In the lab, ZnSe (P63mc) shows a volume of 22.39 Å³/atom (diffraction). We ran DFT (PBEsol) on wurtzite ZnSe and found that its atomic volume is 22.4 Å^3/atom. When ZrVMo (P3m1) is calculated with r2SCAN+rVV10, the atomic volume is 16.9 Å^3/atom. When IrCdRbBr4Cl2 (C2, #5) is calculated with DFT (PBEsol), the atomic volume is 32.2 Å^3/atom. We ran r2SCAN+D3(BJ)-ATM on Fr2K2OCl2 (I4/mmm) and found that its atomic volume is 33.4 Å^3/atom.